Task: estimate the r2SCAN result for Zr2CuZn3 (#191).
Answer: volume 17 Å³/atom

Q: What does r²SCAN+rVV10 give for Ba3SrB8O16 (#13)?
A: The volume is 13 Å³/atom.

Task: estimate the r2SCAN result for Nb3Os5H2 (#65).
Answer: volume 13 Å³/atom

Task: estimate the r²SCAN+D4 result for GaGe2As3 (#160).
Answer: volume 23 Å³/atom

Q: What does r2SCAN give for SbSI (#82)?
A: The volume is 36 Å³/atom.
In experiments on SbSI (Pnma), the volume is 29.73 Å³/atom (diffraction).

Q: What does r²SCAN+rVV10 give for CsZnBi (P63/mmc)?
A: The volume is 38 Å³/atom.

Task: estimate the r²SCAN+D4 result for (CNCl)(CCl4) (#9).
Answer: volume 25 Å³/atom

Task: estimate the r²SCAN+rVV10 result for MnBr3 (#162).
Answer: volume 27 Å³/atom

Q: What does rev-vdW-DF2 give for Ti2PtH2 (I4/mmm)?
A: The volume is 10 Å³/atom.

Q: What does PBE give for TmPdZn (#189)?
A: The volume is 19 Å³/atom.

Task: estimate the r²SCAN+U result for MnB2O4 (C2221).
Answer: volume 8 Å³/atom

Task: estimate the r2SCAN result for LiZn3BO5 (#20).
Answer: volume 10 Å³/atom

Task: estimate the PBE result for RbAu (#194).
Answer: volume 56 Å³/atom
In the lab, RbAu (Pm-3m) shows a volume of 34.41 Å³/atom (293 K, diffraction).

Q: What does PBE give for Mn2FeBe3 (#166)?
A: The volume is 10 Å³/atom.

Q: What does r2SCAN give for AuCdAl (#129)?
A: The volume is 20 Å³/atom.

Q: What does r2SCAN give for CeRu2Si2 (#139)?
A: The volume is 17 Å³/atom.
Experimentally, CeRu2Si2 (I4/mmm) has a volume of 17.15 Å³/atom (diffraction).